Computed values

monoclinic S1 Se3 Sn4 in C2/m, #12, -2.4% [001] uniaxial strain by optB86b-vdW → E_strain 2.721 meV/atom, axial stress under uniaxial loading (tensile positive) -1.324 GPa
rhombohedral Cr2 Ta5 in R-3m, #166, ε_biax = -0.75% in the (0001) plane by r2SCAN → D(E) averaged from about 0.2 eV below to about 0.2 eV above EF 1.028 states/eV per atom, E_strain 1.893 meV/atom, ⟨σ∥⟩ (tension positive) -2.450 GPa
orthorhombic C3 Cr1 Ta1 Ti1 in Imm2, #44 by r2SCAN → total magnetic moment per atom 0.40 Bohr magnetons per atom
trigonal Fe2 Mn3 Pt1 in P-3m1, #164, ε_biax = -1.2% in the (0001) plane by revTPSS → computed bandgap energy 0.00 eV
monoclinic Si2 Te5 in C2/m, #12 by HSE06 → computed bandgap energy 0.00 eV
bcc In by r2SCAN → V/N 26.7 Å³ per atom; vs experimental value: In (I4/mmm): volume = 25.49 Å³/atom (diffraction)
orthorhombic Cu2 Nb1 Ni2 Rh1 in Imm2, #44 by r2SCAN → compression modulus 226 GPa
CdS in R3m by PET-OMat-S (machine-learned potential) → polycrystalline shear modulus in the Voigt-Reuss-Hill approximation 17.89 GPa, Hill Young's modulus EH 48.28 GPa, elastic tensor component C11 79.03 GPa, elastic tensor component C12 43.69 GPa, elastic tensor component C13 36.93 GPa, elastic tensor component C33 87.14 GPa; vs experimental value: CdS (P63mc): Young's modulus = 42 GPa; CdS (hexagonal, P63mc): shear modulus = 15 GPa (polycrystal, 293 K)
tetragonal O8 Pb1 Sr1 W2 in I-4, #82, in the BaSrW2O8 lattice by HSE06 → computed bandgap energy 5.14 eV
CrCu3 in Pm-3m by PBEsol (remark: not the ground state) → lowest zone-centre optic mode frequency (negative when imaginary) 172.1 cm^-1
monoclinic As1 Au1 Se1 in P2_1/m, #11, at a pressure of 3 GPa by LDA → computed bandgap energy 0.00 eV
tetragonal Al6 Cr1 Hf1 in P4/mmm, #123 by optB88-vdW+SOC → total magnetic moment per atom 0.19 Bohr magnetons per atom